Simulation summary

compound  space group  system  method  volume [Å³/atom]  observed
Y4PdO7  C2/m  -  SevenNet-0 (machine-learned potential)  13.7  -
SnGeO2  P4/nmm  -  r2SCAN+rVV10  15.4  -
Ta3PbC  Cmcm  -  vdW-DF  18.1  -
Ga4NP2Sb  Pmm2  -  DFT (r2SCAN)  19.6  -
MgZn3Se4  C2/m  -  optPBE-vdW  20.7  -
Mn2AlIn  P4/mmm  -  DFT-PBEsol  14.6  -
FeB-type TiB  -  -  SevenNet-l3i5 (machine-learned potential)  10.7  volume 10.67 Å³/atom (diffraction)
La4Ti3O12  R-3  -  MACE-MPA-0 (machine-learned potential)  12.5  volume 12.33 Å³/atom (diffraction)
Sn2Ge3Se5  R-3m  -  DFT (r2SCAN)  24.2  -
Sr2MnGe2OS6  P-421m  alternating spin-up and spin-down (100) planes  DFT (r2SCAN)  23.6  Sr2MnGe2OS6 (P-421m): volume 23.42 Å³/atom (293 K, diffraction)
ZrPtSe3Te  Cm  at 1 GPa  r2SCAN+D3(BJ)  24.5  -
Hf2InTe4  P2/m  +1% uniaxial strain along [010]  DFT (r2SCAN)  34.1  -